DFT results

1. TiW (P2₁/m), +1.5% equibiaxial strain in (001): EAM (force field) (remark: without LO-TO splitting) maximum zone-center phonon frequency (no LO-TO splitting) 296 1/cm
2. MnCoNi2 (Pmmm), -1% uniaxial strain along [100]: DFT (PBEsol) maximum first-shell bond length around cobalt 2.468 angstrom, average transverse strain 0.237 %
3. Hf₂ZrGeO₈ (Pmm2): DFT (PBEsol) average volume per atom 10.7 Å³ per atom
4. titanium tetrachloride (P2/c): hybrid DFT (HSE06) calculated lowest direct band-gap energy E_dir 3.767 eV
5. γ-indium monoselenide (R3m), +1% equibiaxial strain in (0001): PBE+D3(BJ) lowest optical-branch frequency at the BZ center (negative for an imaginary mode) 39.40 1/cm
6. titanium orthosilicate (Cmmm), -1% equibiaxial strain in (001): hybrid DFT (HSE06) calculated electronic band gap 2.61 eV
7. CuBiTe2 (R3m): DFT (PBEsol) average volume per atom 31.5 Å³ per atom
8. BeSc₃PS₄ (P-43m): hybrid DFT (HSE06) calculated lowest direct band-gap energy E_dir 2.121 eV
9. wurtzite AlSb (P63mc): DFT (r2SCAN) bulk modulus 56 GPa [expt.: AlSb (F-43m): bulk modulus = 58.17 GPa]
10. bismuth tungstate (Aea2): PBE0@PBE calculated electronic band gap 3.83 eV
11. ordered In₀.₇₅Al₀.₂₅P₀.₇₅As₀.₂₅ (Amm2): DFT (PBE) calculated electronic band gap 0.93 eV
12. ordered In₀.₅Ga₀.₅N (Pmn2₁): DFT (PBEsol) (remark: doubtful) hole eff. mass (directional harmonic avg.) 0.127 m₀
13. Ga₃N₂As (P3m1): DFT (PBEsol) mass per unit volume 5.897 g/cm³, ⟨dNN⟩ 2.030 angstrom, lattice parameter along the a axis 3.420 angstrom, c 17.36 angstrom, As-site bond length averaged over the 4 nearest neighbours 2.356 angstrom
14. CdHgZnTe₃ (Imm2): DFT (PBEsol) θD^el 166.5 K
15. ordered Hf₀.₅Ti₀.₅IrSi₂ (Pm): rev-vdW-DF2 density of states within about 0.2 eV of the Fermi energy 0.539 states/eV per atom
16. K2PdC2 (P-3m1): hybrid DFT (HSE06) calculated lowest direct band-gap energy E_dir 2.216 eV [expt.: smallest direct gap = 2.55 eV (powder, diffuse reflectance)]
17. Sb₂S₂Te (I4₁md): DFT (r2SCAN) calculated electronic band gap 1.24 eV
18. YSc₃Ga₂N₆ (P3m1): DFT (r2SCAN) hole eff. mass (directional harmonic avg.) 0.529 m₀
19. In₆AlN₅As₂ (R3m): DFT (r2SCAN) density of states within about 0.4 eV of the Fermi energy 0.144 states/eV per atom
20. OsGe (P2₁3): HSE06@PBE calculated electronic band gap 0.80 eV
21. ordered SnGe₀.₅Si₁.₅N₄ (Pm), under uniaxial strain of +1.2% in the [001] direction: SevenNet-0 (machine-learned potential) strain energy per atom 0.809 meV/atom, σ (uniaxial, tension positive) 1.750 GPa
22. Ni2In3 (P-3m1), +2% biaxial strain in the (0001) plane, other dimensions held: DFT (PBE) density of states within about 0.2 eV of the Fermi energy 0.381 states/eV per atom, average in-plane normal stress (+ tensile, − compressive) 3.798 GPa
23. AsGa₂AlN₄ (Pm): PET-MAD-S 1.6 (machine-learned potential) lowest optical-branch frequency at the BZ center (negative for an imaginary mode) 120.9 1/cm
24. Hf2S2SeTe (Pm), -1.5% uniaxial strain along [010]: PBE+D3(BJ) strain energy per atom 1.814 meV/atom, σ (uniaxial, tension positive) -1.435 GPa
25. Rb2AuAlF6 (Fm-3m): SevenNet-l3i5+D3(BJ) (machine-learned potential) formation energy per atom -2.70 eV/atom
26. KNaGeAs₂ (Ima2): HSE06@PBE calculated electronic band gap 1.31 eV
27. ordered SrZr₀.₅Ti₀.₅O₃ (I4/m): DFT (r2SCAN) formation energy per atom -3.51 eV/atom
28. cadmium ferrite (I4₁/amd), +1.5% [110]/[001] shear strain: PET-OMat-S (machine-learned potential) (remark: doubtful) strain energy per atom 0.550 meV/atom, shear stress τ 1.011 GPa
29. AuAg2CuIn12 (Pmm2), -1.6% biaxial strain in the (100) plane: DFT (r2SCAN) (remark: doubtful) strain energy per atom 2.895 meV/atom
30. MgCdZnO₃ (P3m1): DFT (PBEsol) (remark: doubtful) hole eff. mass (directional harmonic avg.) 0.513 m₀
31. ordered Hf₀.₅Ti₀.₅VO₄ (C222): DFT (PBEsol) density of states within about 0.4 eV of the Fermi energy 0.430 states/eV per atom, spin polarization near EF 89.24 %, largest atomic spin magnetic moment 0.956 μ_B
32. aluminum chloride (C2/m), -0.75% equibiaxial strain in (001): PBE+D3(BJ) maximum first-shell bond length around chlorine 2.328 angstrom, ε⊥ (normal to the (001) plane) 0.179 %